{"formula": "magnesium niobate (MgNb2O6)", "sg": "#12", "xc": "DFT (PBEsol)", "remark": "doubtful", "average electron effective mass [m_e]": 1.60}
{"formula": "Sr4Br7Cl", "sg": "P-43m", "xc": "PBEsol+D3(BJ)", "remark": "doubtful: it includes the strain energy of another functional's geometry", "ΔE_f [eV atom⁻¹]": -2.47}
{"formula": "LaIr2B2C", "sg": "#139", "xc": "vdW-DF3-opt1", "ΔE_f [eV atom⁻¹]": -0.60}
{"formula": "Y2CuPt", "sg": "#225", "xc": "SCAN", "volume per atom [Å³ per atom]": 20.5}
{"formula": "lanthanum sesquiselenide (La2Se3)", "sg": "#164", "xc": "r2SCAN meta-GGA", "lowest zone-center optical phonon frequency (negative if imaginary) [cm^-1]": 66.17, "orientationally averaged electronic relative permittivity ε_r,∞": 7.008, "zero-frequency electronic refractive index (directional average)": 2.647, "birefringence (n_e − n_o)": -0.034}
{"formula": "Mg2Cd2Hg2TeS5", "sg": "#5", "xc": "HISS", "lowest zone-center optical phonon frequency (negative if imaginary) [cm^-1]": 26.73}
{"formula": "SnGe3C2", "sg": "#156", "case": "under 2.5 GPa", "xc": "r2SCAN-L", "volume per atom [Å³ per atom]": 16.8}
{"formula": "Zr2TaIn", "sg": "#123", "xc": "HSE06 hybrid DFT", "calculated band gap [eV]": 0.00}
{"formula": "NbCoPb", "sg": "#216", "xc": "DD-PBE0", "calculated band gap [eV]": 1.12}
{"formula": "A15 Nb3Si", "case": "+1% uniaxial deformation along [110]", "xc": "r2SCAN meta-GGA", "calculated band gap [eV]": 0.00, "measured": "unstrained Nb3Si (Pm-3n): band gap = 0 eV (a metal, no gap)"}
{"formula": "WPdPt", "sg": "Cmcm", "xc": "HSE06 hybrid DFT", "remark": "without LO-TO splitting", "highest Γ-point phonon frequency [cm^-1]": 237}
{"formula": "YCuMnGe2", "sg": "#119", "case": "+0.75% uniaxial deformation along [110]", "xc": "DFT (PBEsol)", "remark": "without LO-TO splitting", "highest Γ-point phonon frequency [cm^-1]": 270}
{"formula": "RbAgSe", "sg": "P4/nmm", "xc": "DFT (PBEsol)", "ΔE_f [eV atom⁻¹]": -0.63}
{"formula": "LaIr3Cu2", "sg": "#191", "xc": "DFT (PBEsol)", "volume per atom [Å³ per atom]": 16.4}
{"formula": "In2AlAs2Sb", "sg": "Cm", "xc": "PET-OMat-S (machine-learned potential)", "Debye temperature from elastic wave velocities [K]": 244.9}
{"formula": "MgAl2SeSTe2", "sg": "#1", "xc": "DFT (PBEsol)", "ε(0)": 9.1}